Crystal & Space group & System & Theory & Remark & Average volume per atom [Å^3/atom] & experiment \\
\hline
In2SiTe4Zn & I-42m & - & PBEsol & - & 28.1 & - \\
AsIn4Sb3 & P-4m2 & - & PBEsol & - & 33.0 & - \\
As2CuSn & I-42d & - & HSE06 & - & 24.0 & - \\
Ba2In3Zn & Cm & - & r²SCAN+SOC & - & 31.0 & - \\
Ac2O3 & P-3m1 & 16 GPa & PBEsol+SOC & - & 15.7 & Ac2O3 (P-3m1) at ambient pressure: volume = 18.16 Å³/atom (diffraction) \\
Lu2Mn3NiSn4 & C222 & - & HSE06 & doubtful & 21.7 & - \\
BF4H3O & P-1 & - & rVV10 & doubtful: two programs disagree under rVV10 & 9.1 & volume = 9.84 Å³/atom (diffraction) \\
C3HfTi2 & P3m1 & - & HSE06 & - & 14.0 & - \\